Simulation summary

cubic GeTi in F-43m | SCAN | average volume per atom: 25 A^3/atom
YSc4GaN6 in Cmmm, -0.8% biaxial strain in the (010) plane | PBEsol | average volume per atom: 11 A^3/atom
rhombohedral Ga3NO3 in R-3m, ε = +2% along [11-20], all other strain components zero | GFN1-xTB (tight binding) | strain energy Es: 2.981 meV atom⁻¹ | stress along the uniaxial loading direction (positive for tension): 4.118 GPa
orthorhombic lanthanum aluminate in Imma | SevenNet-0 (machine-learned potential) | E_f: -3.3 eV/atom; vs observed: LaAlO3 (perovskite, R-3c): formation enthalpy = -1801.6 kJ/mol (298 K)
orthorhombic In2O5Pb2 in Ima2 | SevenNet-0+D3(BJ) (machine-learned potential) | G_Hill: 29.09 GPa | VRH-averaged elastic modulus E: 77.10 GPa | Poisson's ratio νH in the Hill approximation: 0.325 | speed of sound (longitudinal, polycrystalline): 3.709 km/s | aggregate shear-wave velocity VS: 1.887 km/s | Debye temperature (elastic): 248.0 K
trigonal S4Se4Sn3V in P-3m1, uniaxial strain ∥ [1-100]: -2% | PBE+D3(BJ) | average volume per atom: 22 A^3/atom
orthorhombic Cu12SbSn3 in Pmm2 | PET-OMat-S (machine-learned potential) | average volume per atom: 15 A^3/atom
Sr3Fe2O5 in Immm, -0.5% biaxial strain in the (001) plane | PBEsol | N(E) within ~0.2 eV of EF: 0.484 states/eV per atom | spin polarization near EF: -68.63 % | highest spin magnetic moment among all atomic sites: 2.116 Bohr magnetons | direction-averaged in-plane stress σip (positive for tension): -1.238 GPa; vs observed: unstrained Sr3Fe2O5 (Immm): ordered moment = 2.76 μB (for Fe, 1.4 K, neutron powder diffraction)